{"compound": "lanthanum iron zinc carbide (La2FeZnC)", "space_group": "#123", "system": "In_Zn, 1 in 6", "method": "PBEsol", "remark": "doubtful", "a-axis length [Å]": 5.284, "c-axis length [Å]": 3.658, "average bond length at the dopant site (8 nearest neighbors) [Å]": 3.273, "change in average atomic volume [%]": 1.345}
{"compound": "Ga5N4As", "space_group": "#160", "system": "C_N (site 2 of 4), 1 in 16", "method": "r²SCAN+SOC", "D(E) averaged from about 0.4 eV below to about 0.4 eV above EF [states/eV per atom]": 0.057}
{"compound": "yavapaiite-type BaZrP2O8", "system": "S_O (site 2 of 3), 1 in 32", "method": "PBEsol", "substitution energy E_sub [eV]": 2.8}
{"compound": "Ba2InGaBi2", "space_group": "Pm", "method": "PET-MAD-S 1.6 (machine-learned potential)", "cell volume per atom [Å³ per atom]": 36}
{"compound": "magnesium cadmium zinc selenide (MgCdZnSe3)", "space_group": "#156", "system": "P_Se (next to 1 Cd and 3 Mg), 1 in 12", "method": "HSE12s", "remark": "doubtful: a missing or small moment may come from starting with too little spin, or none", "calculated widest DOS gap near the Fermi level EF [eV]": 2.119, "total magnetization of the cell [μ_B]": 0.000, "highest spin moment of any atom [μ_B]": 0.000}
{"compound": "Bi3STe2", "space_group": "No. 164", "system": "Al on the Bi site (next to 3 S), 1 out of 18", "method": "BEEF-vdW", "substitution energy E_sub [eV]": -0.8}
{"compound": "MgY2Zn4 intermetallic", "space_group": "#12", "method": "r2SCAN", "enthalpy of formation [eV/atom]": -0.4}
{"compound": "L21 Co2FeSi", "system": "Pb_Fe, 1 in 8", "method": "r²SCAN-L", "remark": "doubtful", "spin polarization around the Fermi energy [%]": -62.05}
{"compound": "NiCuIn3 intermetallic", "space_group": "#156", "system": "neutral V_In (next to 3 Cu, 6 In and 2 Ni), 30-atom cell, from the pure elements", "method": "optPBE-vdW", "remark": "doubtful: it includes the strain energy of another functional's geometry", "defect formation enthalpy ΔHf [eV]": 0.2}
{"compound": "TaPd6Cu5 intermetallic", "space_group": "#65", "system": "(010)-oriented surface, 11.8 Å film", "method": "HSE06", "electron work function [eV]": 4.5}
{"compound": "CaCu2Al2 intermetallic", "space_group": "#129", "system": "(100)-oriented surface, 4.1 Å film", "method": "r2SCAN", "electron work function [eV]": 3.6}
{"compound": "niobium nickel silicide (NbNi2Si2)", "space_group": "#139", "system": "Cu_Ni, 1 in 10", "method": "HSE06", "substitution energy E_sub [eV]": 0.8}
{"compound": "In5P2As2Sb", "space_group": "#8", "system": "(010)-oriented surface, 6.5 Å film", "method": "HSE06", "γ_surf [J/m²]": 0.6}
{"compound": "MoSeTe", "space_group": "#58", "system": "2D sheet, 1 layer", "method": "r2SCAN", "remark": "doubtful: it includes the strain energy of another functional's geometry", "enthalpy of formation [eV/atom]": -0.5}
{"compound": "hafnium tin sulfide (HfSnS4)", "space_group": "#156", "system": "La_Hf (site 1 of 2), 1 in 6", "method": "MACE-MPA-0+D3(BJ) (machine-learned potential)", "substitution energy E_sub [eV]": 0.3}
{"compound": "indium bismuth telluride (In4BiTe2)", "space_group": "#141", "system": "P_Te, 1 in 8", "method": "PET-OMat-S (machine-learned potential)", "substitution energy E_sub [eV]": 0.8}
{"compound": "L10 VIr", "space_group": "#123", "system": "Pt_Ir, 1 in 16", "method": "r2SCAN", "a-axis length [Å]": 2.736, "c-axis length [Å]": 3.652, "average bond length at the dopant site (12 nearest neighbors) [Å]": 2.713, "change in average atomic volume [%]": 0.193}
{"compound": "AlBrI2", "space_group": "#8", "system": "neutral V_Br, 36-atom cell", "method": "LDA", "remark": "doubtful", "calculated widest DOS gap near the Fermi level EF [eV]": 0.823}
{"compound": "PdGa4Al intermetallic", "space_group": "#140", "system": "neutral Ga_Al, 24-atom cell", "method": "mBEEF", "remark": "doubtful", "D(E) averaged from about 0.4 eV below to about 0.4 eV above EF [states/eV per atom]": 0.258}
{"compound": "strontium rhodium oxide (SrRh2O6)", "space_group": "#162", "system": "(11-20)-oriented surface, 7.8 Å film", "method": "HSE06", "remark": "doubtful: the cells may be in different spin or electronic states, so their differences needn't come from the stated change", "highest spin moment of any atom [μ_B]": 0.533}
{"compound": "K3BAs2", "space_group": "#15", "system": "Te_As, 1 in 8", "method": "HSE06", "substitution energy E_sub [eV]": 0.5}
{"compound": "SrAgSbSe3", "space_group": "P21/m", "method": "PBEsol", "mean Sr–neighbor distance (10 nearest neighbors) [Å]": 3.296}
{"compound": "HfVS2Te2", "system": "sheet", "method": "rVV10", "electron work function [eV]": 5.3}
{"compound": "copper manganese zirconium sulfide (Cu2MnZrS4)", "space_group": "#42", "system": "neutral H_i, 32-atom cell, from the pure elements", "method": "HSE06", "remark": "doubtful: it includes the strain energy of another functional's geometry", "defect formation enthalpy ΔHf [eV]": 1.1}
{"compound": "PdCo2Ta4Se12", "system": "neutral Se vacancy (site 6 of 6) in a sheet, 38-atom cell", "method": "HISS", "calculated gap between the highest occupied and lowest unoccupied levels [eV]": 0.076}
{"compound": "Pb3Sn3S4Se2", "space_group": "P-1", "system": "neutral S-on-Pb antisite (site 2 of 2), 36-atom cell", "method": "GW (G₀W₀@r²SCAN)", "calculated widest DOS gap near the Fermi level EF [eV]": 0.620, "calculated gap between the highest occupied and lowest unoccupied levels [eV]": 0.620}
{"compound": "ordered In0.75Ga0.25P", "space_group": "#221", "method": "BEEF-vdW", "calculated bandgap [eV]": 0.0, "experiment": "In0.75Ga0.25P (P63mc): band gap = 1.6 eV (nanostructure, 10 K, photoluminescence assigned to band-to-band emission)"}
{"compound": "GeNO2", "space_group": "#6", "system": "neutral V_Ge (site 1 of 2), 32-atom cell", "method": "B3LYP", "remark": "doubtful", "calculated widest DOS gap near the Fermi level EF [eV]": 2.679}
{"compound": "double perovskite La2FeCoO6", "space_group": "#148", "system": "(11-20)-oriented surface, 5.4 Å film", "method": "PBEsol", "γ_surf [J/m²]": 1.0}
{"compound": "ordered InP0.5As0.5", "space_group": "#156", "method": "WC", "D(E) averaged from about 0.4 eV below to about 0.4 eV above EF [states/eV per atom]": 0.406}
{"compound": "TaAl2", "space_group": "Pnma", "method": "EV93", "D(E) averaged from about 0.4 eV below to about 0.4 eV above EF [states/eV per atom]": 0.393}
{"compound": "LaPdSn", "space_group": "Pnma", "method": "PBEsol", "incompressibility [GPa]": 87}